Computed values

CsSrH$_2$F (space group P4/mmm, tetragonal), under 0.5 GPa | PET-MAD-S 1.6 (machine-learned potential) | cell volume per atom: 21.9 Å3/atom
Rh$_3$PtGa$_2$ (space group P2/m, monoclinic), biaxial ε$_∥$ = +3%, (001) plane | HSE06 hybrid DFT | DOS near E$_F$ (about ±0.2 eV): 0.502 states/eV per atom | strain energy: 26.16 meV per atom | average of the two in-plane principal stresses (tension taken as positive): 9.067 GPa
PtAg$_3$ (space group P4/mmm, tetragonal) | r2SCAN meta-GGA (remark: without LO-TO splitting) | highest-frequency Γ mode without LO–TO splitting: 175 cm-1
ZrV$_4$W (space group F$\bar{4}$3m, cubic) | r2SCAN+SOC | cell volume per atom: 15.2 Å3/atom
Zn4SSe2Te (space group Amm2) | r2SCAN meta-GGA | electron effective mass: 0.15 m_0
ordered Ta$_{0.8}$Nb$_{0.2}$N (space group P$\bar{6}$m2, hexagonal) | r2SCAN meta-GGA | cell parameter a: 2.939 Å | c lattice constant: 14.42 Å | crystallographic density D$_x$: 13.65 g/cm3 | mean nearest-neighbour distance: 2.223 Å
CdIn$_2$PbO$_6$ (space group R$\bar{3}$, rhombohedral) | HSE06 hybrid DFT (remark: doubtful: it includes the strain energy of another functional's geometry) | formation energy: -1.18 eV atom⁻¹
WTiS$_2$Se$_2$ (space group R3m, rhombohedral), at the lattice parameters of WSnS$_2$Se$_2$ | rVV10 | calculated band gap E$_g$: 0.00 eV
LiCuGa2O4 (space group P-6m2) | WC | electron effective mass: 0.35 m_0
Ga$_4$PNAs$_2$ (space group Pm, monoclinic) | GAM | cell volume per atom: 20.3 Å3/atom
hcp Cd (space group P63/mmc), -2.25% uniaxial strain along [11-20] | HSE06 hybrid DFT (remark: without LO-TO splitting) | highest-frequency Γ mode without LO–TO splitting: 95 cm-1
HfMoCu (space group P4/nmm, tetragonal) | HSE12 | DOS near E$_F$ (about ±0.2 eV): 0.323 states/eV per atom
Pb$_4$ZnCuO$_6$ (space group C2/m, monoclinic) | r2SCAN meta-GGA | formation energy: -1.00 eV atom⁻¹
Pb$_2$MgI$_6$ (space group P$\bar{3}$1m, trigonal) | HSE06+D3 | cell volume per atom: 41.7 Å3/atom
HgTl2Cl2 (space group I4/mmm) | HSE06 hybrid DFT | calculated band gap E$_g$: 3.02 eV
RbAuS$_2$O$_8$ (space group P$\bar{1}$, triclinic) | DFT-LDA | cell volume per atom: 13.6 Å3/atom [experimental value: volume 14.54 Å³/atom (diffraction)]
Ba$_3$Ti$_2$S$_6$ (space group I4/mmm, tetragonal) | PET-OMat-S (machine-learned potential) (remark: without LO-TO splitting) | highest-frequency Γ mode without LO–TO splitting: 368 cm-1
GaAlB$_2$N$_4$ (space group Pm, monoclinic) | PET-OMAD-S (machine-learned potential) | formation energy: -0.97 eV atom⁻¹
In$_2$Ga$_3$As$_4$Sb (space group R3m, rhombohedral) | PET-OMAD-S (machine-learned potential) | single-crystal elastic constant C44: 24.74 GPa | Hill-averaged Poisson ratio: 0.286 | empirically predicted hardness H$_V$: 3.967 GPa | polycrystalline longitudinal sound velocity: 3.999 km s⁻¹ | transverse sound velocity v$_t$ of the polycrystalline aggregate: 2.188 km s⁻¹ | elastic-constant Debye temperature T$_D$: 245.1 K
NiAlGe (space group F$\bar{4}$3m, cubic), uniaxial [110] strain of +0.8% | HSE06 hybrid DFT | calculated band gap E$_g$: 0.00 eV
ordered Al$_{0.5}$In$_{0.5}$O (space group I4mm, tetragonal), uniaxial [110] strain of +2% | r2SCAN meta-GGA | strain energy: 5.093 meV per atom | longitudinal stress in uniaxial tension (+) or compression (−): 5.394 GPa
In5NP4 (space group R3m), +1.5% uniaxial strain along [0001] | r2SCAN meta-GGA | cell volume per atom: 23.8 Å3/atom
LaSe$_2$ (space group C2/m, monoclinic) | PET-OMat-S (machine-learned potential) (remark: without LO-TO splitting) | highest-frequency Γ mode without LO–TO splitting: 209 cm-1
RbKCdO$_2$ (space group I4mm, tetragonal) | r2SCAN meta-GGA | cell volume per atom: 23.0 Å3/atom
Rh$_3$Ge$_2$ (space group P$\bar{3}$m1, trigonal) | DFT (PBEsol) | formation energy: -0.51 eV atom⁻¹
Nb$_3$In (space group Pm$\bar{3}$n, cubic), biaxial ε$_∥$ = +0.5%, (110) plane | PBEsol+DMFT | largest screened d-shell local moment in the paramagnetic phase: 0.213 μ_B | largest unscreened (instantaneous) d-shell local moment: 1.758 μ_B | mass enhancement m*/m: 1.152
AlSeH (space group P1, triclinic) | HSE06+D3(BJ) | calculated band gap E$_g$: 2.56 eV
Cd$_2$Hg$_4$Se$_5$S (space group Cm, monoclinic) | MACE-MPA-0+D3(BJ) (machine-learned potential) | formation energy: -0.33 eV atom⁻¹
In$_6$AlP$_6$Sb (space group R3m, rhombohedral) | r2SCAN meta-GGA | single-crystal elastic constant C44: 27.90 GPa | Hill-averaged Poisson ratio: 0.288 | empirically predicted hardness H$_V$: 4.841 GPa | polycrystalline longitudinal sound velocity: 4.822 km s⁻¹ | transverse sound velocity v$_t$ of the polycrystalline aggregate: 2.630 km s⁻¹ | elastic-constant Debye temperature T$_D$: 294.1 K
TiRuCoGa (space group F-43m), at 8 GPa | DFT (PBEsol) | cell volume per atom: 12.4 Å3/atom
pyrochlore Lu$_2$Ti$_2$O$_7$, biaxial ε$_∥$ = -0.5%, (001) plane | DFT (PBEsol) | cell volume per atom: 11.2 Å3/atom
ordered Ga$_{0.5}$Al$_{0.5}$P (space group P$\bar{4}$m2, tetragonal), sheared by +2.25% between the [100] and [001] axes | MACE-MPA-0 (machine-learned potential) | strain energy: 1.865 meV per atom | tangential stress: 1.274 GPa